DFT results

Within PBE, tetragonal ordered In<sub>0.25</sub>Sc<sub>0.75</sub>N [P4/mmm] (at the lattice parameters of YSc<sub>3</sub>N<sub>4</sub>) is found to have a G<sub>VRH</sub> of 113.2 GPa, a Hill-averaged Young's modulus of 273.7 GPa, a stiffness matrix element C11 of 326.6 GPa, a stiffness matrix element C12 of 34.01 GPa and a stiffness matrix element C13 of 103.1 GPa.
Within PET-OMat-S (machine-learned potential), monoclinic Hf<sub>3</sub>VB<sub>4</sub> [Pm] is found to have a G<sub>VRH</sub> of 158.5 GPa, a Hill-averaged Young's modulus of 375.4 GPa, an isotropic Poisson ratio (VRH) of 0.184, an aggregate compressional wave velocity V<sub>P</sub> of 6.138 km/s, a S-wave velocity of the polycrystalline material of 3.820 km/s and a Debye temperature from elastic constants of 547.0 K.
Within PBEsol+U, orthorhombic FeSbI [Pmn2<sub>1</sub>] is found to have a G<sub>VRH</sub> of 55.74 GPa, a Hill-averaged Young's modulus of 133.0 GPa, an isotropic Poisson ratio (VRH) of 0.193, an aggregate compressional wave velocity V<sub>P</sub> of 4.327 km/s and a S-wave velocity of the polycrystalline material of 2.668 km/s.
wurtzite zinc sulfide (starting prototype: wurtzite) was studied in PBEsol, where its G<sub>VRH</sub> equals 33.78 GPa, its Hill-averaged Young's modulus equals 88.66 GPa and its energy difference ΔE with respect to the R3m phase equals 0.73 meV per atom. In experiments on it, the shear modulus is 33.3 GPa (single crystal) and the Young's modulus is 87.3 GPa (single crystal).
Hg3Zn3S5Se [P3m1] was studied in PET-OMat-S (machine-learned potential), where its G<sub>VRH</sub> equals 22.35 GPa, its Hill-averaged Young's modulus equals 59.06 GPa, its stiffness matrix element C11 equals 81.62 GPa, its stiffness matrix element C12 equals 41.39 GPa, its stiffness matrix element C13 equals 36.21 GPa and its stiffness matrix element C33 equals 106.5 GPa.
trigonal TaMo<sub>2</sub>CrN<sub>4</sub> [P3m1] was studied in MACE-MPA-0 (machine-learned potential), where its G<sub>VRH</sub> equals 162.1 GPa, its Hill-averaged Young's modulus equals 422.3 GPa, its stiffness matrix element C11 equals 543.6 GPa, its stiffness matrix element C12 equals 224.6 GPa, its stiffness matrix element C13 equals 248.4 GPa and its stiffness matrix element C33 equals 713.5 GPa.
Within LDA, beta-Sn3N4 [P63/m] is found to have a G<sub>VRH</sub> of 43.89 GPa, a Hill-averaged Young's modulus of 118.3 GPa, a stiffness matrix element C11 of 178.6 GPa, a stiffness matrix element C12 of 119.9 GPa and a stiffness matrix element C13 of 71.43 GPa. In experiments on Sn3N4 (γ, spinel, Fd-3m), the shear modulus is 64 GPa (nanoindentation).
cubic Sc<sub>3</sub>BSn [Pm-3m] (at the lattice parameters of Sc<sub>3</sub>BPb) was studied in PBEsol, where its G<sub>VRH</sub> equals 70.67 GPa, its Hill-averaged Young's modulus equals 165.2 GPa, its stiffness matrix element C11 equals 198.4 GPa, its stiffness matrix element C12 equals 25.67 GPa, its stiffness matrix element C44 equals 61.78 GPa and its isotropic Poisson ratio (VRH) equals 0.169.
Within PET-OMAD-S (machine-learned potential), cubic ordered Mg<sub>0.5</sub>Cd<sub>0.5</sub>In<sub>2</sub>Se<sub>4</sub> [F-43m] is found to have a G<sub>VRH</sub> of 10.82 GPa, a Hill-averaged Young's modulus of 30.51 GPa, a stiffness matrix element C11 of 67.69 GPa, a stiffness matrix element C12 of 50.77 GPa, a stiffness matrix element C44 of 12.76 GPa and an isotropic Poisson ratio (VRH) of 0.410.
Within PET-OMat-S (machine-learned potential), Cd2SeTe [R3m] is found to have a G<sub>VRH</sub> of 13.94 GPa, a Hill-averaged Young's modulus of 37.40 GPa and an energy difference ΔE with respect to the P3m1 phase of 0.27 meV per atom.
cubic Ca<sub>6</sub>SnPbO<sub>2</sub> [Fm-3m] was studied in PBE, where its G<sub>VRH</sub> equals 44.20 GPa, its Hill-averaged Young's modulus equals 103.9 GPa, its stiffness matrix element C11 equals 102.8 GPa, its stiffness matrix element C12 equals 28.55 GPa, its stiffness matrix element C44 equals 49.67 GPa and its isotropic Poisson ratio (VRH) equals 0.175.
rhombohedral Hf<sub>5</sub>CN<sub>4</sub> [R-3m] was studied in MACE-MPA-0 (machine-learned potential), where its G<sub>VRH</sub> equals 150.4 GPa, its Hill-averaged Young's modulus equals 381.3 GPa, its stiffness matrix element C11 equals 474.5 GPa, its stiffness matrix element C12 equals 173.4 GPa, its stiffness matrix element C13 equals 182.3 GPa and its stiffness matrix element C33 equals 438.7 GPa.